Computed values

r²SCAN+U+rVV10 predicts that tetragonal Rb2MnCl4 (#139) has a calculated Eg^dir of 4.71 eV.
DFT-HSE06 gives monoclinic LaMoBO6 (#4) a calculated Eg^dir of 5.56 eV.
HSEsol predicts that Hg2SnSe4 (I-4) has a calculated Eg^dir of 0.97 eV, a crystal density of 7.15 g/cm3 and an energy above the convex hull of competing phases of 0 meV/atom. When Hg2SnSe4 (I-4) is measured, the density is 7.03 g/cm³ (thiogallate (defect chalcopyrite), directly measured density).
DFT-HSE06 gives trigonal Fe2Sn3S6 (#157) a calculated Eg^dir of 1.66 eV.
DFT-HSE06 gives rhombohedral Li7N2F (#166) a calculated Eg^dir of 3.28 eV.
DFT-HSE06 predicts that orthorhombic Li3AuO4 (#65) has a calculated Eg^dir of 1.63 eV.
r²SCAN+rVV10 gives trigonal CrTiBr6 (#163) a calculated Eg^dir of 0.59 eV.
HSE06+D3 gives rhombohedral CsTlO2 (#166) a calculated Eg^dir of 2.53 eV, a crystal density of 8.80 g/cm3 and an energy above the convex hull of competing phases of 9 meV/atom.
DFT-HSE06 predicts that rhombohedral BiFeO3 (#161) has a calculated Eg^dir of 3.43 eV.
DFT-HSE06 gives NiSe3I2 (P-1) a calculated Eg^dir of 1.60 eV.
r²SCAN+D4 gives monoclinic BPH3F5 (#11) a calculated Eg^dir of 7.52 eV.
DFT-HSE06 gives orthorhombic CsNaCuSb (#57) a calculated Eg^dir of 1.58 eV.
DFT-r2SCAN gives trigonal CaZn2P2 (#164) a calculated Eg^dir of 1.41 eV.
DFT-HSE06 gives tetragonal NbI4Cl (#79) a calculated Eg^dir of 1.66 eV.
DFT-HSE06 gives tetragonal CsSnIBr2 (#127) a calculated Eg^dir of 0.85 eV. Experiment gives CsSnIBr2 (alloy, Pm-3m) a band gap of 1.65 eV (optical absorption onset).
DFT-r2SCAN gives rhombohedral LaAgOSe (#166) a calculated Eg^dir of 1.70 eV.
PBE+D3 predicts that triclinic NH4HPI3 (#2) has a calculated Eg^dir of 2.39 eV.
DFT-r2SCAN gives monoclinic Li2CaH4 (#8) a calculated Eg^dir of 3.79 eV.
DFT-HSE06 predicts that trigonal CuMg3AlS5 (#156) has a calculated Eg^dir of 1.33 eV, a crystal density of 2.97 g/cm3 and an energy above the convex hull of competing phases of 81 meV/atom.
DFT-HSE06 predicts that monoclinic K3NaPt2As4 (#7) has a calculated Eg^dir of 1.37 eV.
DFT-HSE06 gives orthorhombic BaYCuSe3 (#63) a calculated Eg^dir of 2.08 eV.
r²SCAN+U gives monoclinic Na2SrV3O9 (#14) a calculated Eg^dir of 1.95 eV.
DFT-HSE06 predicts that orthorhombic TlPdCl3 (#63) has a calculated Eg^dir of 2.30 eV and a crystal density of 5.51 g/cm3.
DFT-HSE06 gives orthorhombic Sr2Fe2O5 (#65) a calculated Eg^dir of 3.58 eV and a crystal density of 5.23 g/cm3. In the lab, Sr2Fe2O5 (Ima2) shows a band gap of 2.0 eV (film, optical transmission edge).
DFT-PBE predicts that CaC2O4F2 (Fdd2) has a calculated Eg^dir of 5.68 eV.
DFT-PBE predicts that K2OsO2Cl4 (I4/mmm) has a calculated Eg^dir of 1.76 eV.
DFT-HSE06 gives CaAl2F8 (C222) a calculated Eg^dir of 9.01 eV, a crystal density of 2.46 g/cm3 and an energy above the convex hull of competing phases of 67 meV/atom.
DFT-HSE06 predicts that monoclinic Cd3SbI3 (#6) has a calculated Eg^dir of 1.53 eV.
r²SCAN+U gives tetragonal ZnV2O6 (#141) a calculated Eg^dir of 2.93 eV. Measurements on ZnV2O6 (C2/m) find a smallest direct gap of 2.6 eV (powder, diffuse reflectance).
DFT-r2SCAN gives orthorhombic RbTaS3 (#33) a calculated Eg^dir of 1.49 eV.
HSEsol predicts that tetragonal Cs2Hg6S7 (#102) has a calculated Eg^dir of 1.43 eV, a calculated electronic band gap Eg with SOC included of 1.42 eV, a crystal density of 6.97 g/cm3 and an energy above the convex hull of competing phases of -10 meV/atom. In experiments on it, the band gap is 1.63 eV (single crystal, direct, undoped), the band gap is 1.64 eV (direct) and the density is 6.789 g/cm³ (tetragonal, 215 K, calculated from X-ray cell).
DFT-HSE06 gives trigonal KAgPtF6 (#156) a calculated Eg^dir of 4.58 eV.